DFT results

formula	symmetry	case	measured	theory	remark	result
ScInO3	C2/m, #12	-	-	PBEsol	-	direction-averaged hole mass m_h (harmonic mean) 2.696 mₑ
MgNaSb	P4/nmm, #129	-	volume 27.57 Å³/atom (diffraction)	WC	-	average volume per atom 27.1 A^3/atom
Pd4SiGe3	Pm, #6	-	-	PET-OMat-S (machine-learned potential)	without LO-TO splitting	maximum zone-center phonon frequency (no LO-TO splitting) 322 cm^-1
Mg3Zn4O7	R3m	R3m order with 43% unlike pairs	-	PBEsol	doubtful: it includes the strain energy of another functional's geometry	heat of formation -1.90 eV per atom